DFT results

SnPb<sub>2</sub>SiGe<sub>4</sub> [Amm2], (010) in-plane biaxial strain of +1.5% by LAK (remark: doubtful: the average over energy may be far from the value at the Fermi level itself, and can even change the other way) → D(E) averaged from about 0.2 eV below to about 0.2 eV above E<sub>F</sub> 0.068 states/eV per atom
CdCl2 [Pnnm] by LDA → elastic Debye temperature θ<sub>D</sub> 200.6 K
ordered Zr<sub>0.5</sub>Ti<sub>0.5</sub>N [R-3m], P = 20 GPa by PBE → volume per atom 10.2 Å³/atom
caesium antimony iodide [P-3m1], (0001) in-plane biaxial strain of +2.4% by PBE → strain energy per atom 2.214 meV/atom, average of the two in-plane principal stresses (tension taken as positive) 0.288 GPa
Pb3GeTeSe3 [Cm] by optB88-vdW (remark: doubtful: it includes the strain energy of another functional's geometry) → enthalpy of formation -0.46 eV atom⁻¹
Ni<sub>2</sub>GaBi [Pmn2<sub>1</sub>], -1.5% axial strain in the [001] direction by PBE → volume per atom 16.3 Å³/atom
Pt3CoSiGe3 [Pm] by PBEsol → mean bond length between the Co site and its 10 nearest neighbours 2.615 Å
Pb<sub>2</sub>ZrHfO<sub>6</sub> [P4/mmm] by MACE-MPA-0 (machine-learned potential) (remark: without LO-TO splitting) → maximum zone-center phonon frequency (no LO-TO splitting) 740 cm^-1
Lu3C2I [P-3m1] by HSE06@PBE → computed bandgap 1.18 eV
cubic europium titanium oxide, [110] axis strained by +2%, remaining dimensions unchanged by PBE → magnetic moment per atom 1.37 μ_B/atom; vs expt.: unstrained EuTiO3 (I4/mcm): saturation moment per atom = 1.386 μB (powder, in a saturating field, 1.3 K, saturation magnetisation above 1.4 T)
CdCoF<sub>4</sub> [Cmmm], collinear AFM, moments changing sign from one (001) plane to the next by PBEsol (remark: doubtful) → computed bandgap 0.29 eV
NaLaTiO<sub>4</sub> [I4mm] by SevenNet-l3i5 (machine-learned potential) → volume per atom 13.2 Å³/atom
TaAlB4 [Pmmm] by PBE → volume per atom 8.9 Å³/atom
aluminium nitride, two-dimensional (2D) nanosheet, biaxial strain ε<sub>∥</sub> = +1.6% by rev-vdW-DF2 → lowest zone-center optical phonon frequency (negative if imaginary) 430.2 cm^-1
GaS [R-3m], +1.2% biaxial strain in the (0001) plane by r2SCAN+rVV10 → lowest zone-center optical phonon frequency (negative if imaginary) 75.51 cm^-1
ordered Si<sub>0.5</sub>Ge<sub>0.375</sub>Sn<sub>0.125</sub> [Pm], (100) in-plane biaxial strain of +1.5% by GFN1-xTB (tight binding) → volume per atom 24.2 Å³/atom
ordered NbW<sub>0.5</sub>Mo<sub>0.5</sub> [Pmm2], +2% biaxial (001) strain at constant perpendicular cell length by PBEsol → D(E) averaged from about 0.2 eV below to about 0.2 eV above E<sub>F</sub> 0.659 states/eV per atom
cubic zinc(II) sulfide, [001] axis strained by +1.6%, remaining dimensions unchanged by Stillinger-Weber (force field) → strain energy per atom 1.526 meV/atom, stress along the uniaxial loading direction (positive for tension) 1.509 GPa
MoTiTe4 [P4/mmm], +1.5% biaxial strain in the (001) plane, other dimensions held by PBEsol → magnetic moment per atom 0.42 μ_B/atom
Ga<sub>6</sub>PAs<sub>5</sub> [Cm] by r²SCAN → mean bond length between the Ga site and its 4 nearest neighbours 2.438 Å
HfTa<sub>2</sub>Si<sub>6</sub> [C222], +2.4% biaxial (010) strain at constant perpendicular cell length by SCAN → D(E) averaged from about 0.2 eV below to about 0.2 eV above E<sub>F</sub> 0.220 states/eV per atom
Hf3Ni4 [R-3] by LDA (remark: doubtful: it includes the strain energy of another functional's geometry) → enthalpy of formation -0.49 eV atom⁻¹
VGe<sub>3</sub> [Pm-3n], -1.5% axial strain in the [111] direction by PBEsol → lattice parameter a 5.016 Å, ρ 7.078 g/cm3, average nearest-neighbour interatomic distance 2.576 Å, shortest Ge nearest-neighbour distance 2.508 Å, distance from germanium to the furthest atom in its first coordination sphere 3.084 Å, average lateral strain 0.770 %
CrMoN<sub>2</sub> [P-3m1] by LDA (remark: doubtful: it includes the strain energy of another functional's geometry) → enthalpy of formation -0.88 eV atom⁻¹
Sn2Si5Ge [P3m1], +1% uniaxial strain along [11-20] by MACE-MPA-0 (machine-learned potential) → strain energy per atom 0.645 meV/atom, stress along the uniaxial loading direction (positive for tension) 0.853 GPa
zirconium(IV) sulfide, two-dimensional (2D) nanosheet, biaxial strain ε<sub>∥</sub> = +1.5% by GFN1-xTB (tight binding) → lowest zone-center optical phonon frequency (negative if imaginary) 102.7 cm^-1
manganese(II) selenide [P6<sub>3</sub>/mmc], P = 16 GPa by PBEsol (remark: not the ground state) → magnetic moment per atom 1.01 μ_B/atom
HfZr<sub>2</sub>O<sub>6</sub> [P-3m1] by rSCAN → hole effective mass (harmonic mean over directions) 0.711 mₑ
L10 AuCu by PET-OMat-S (machine-learned potential) → volume per atom 14.9 Å³/atom; vs expt.: volume = 14.39 Å³/atom (diffraction)
GaAlSb2 [P3m1] by PBE → enthalpy of formation -0.15 eV atom⁻¹
ordered NiSi<sub>0.75</sub>Ge<sub>0.25</sub> [Pm] by MACE-MPA-0 (machine-learned potential) → bulk elastic modulus 157 GPa
corundum-type indium sesquioxide [R-3c] by HSEsol → computed bandgap 2.62 eV; vs expt.: optical gap = 3.7 eV (corundum (α))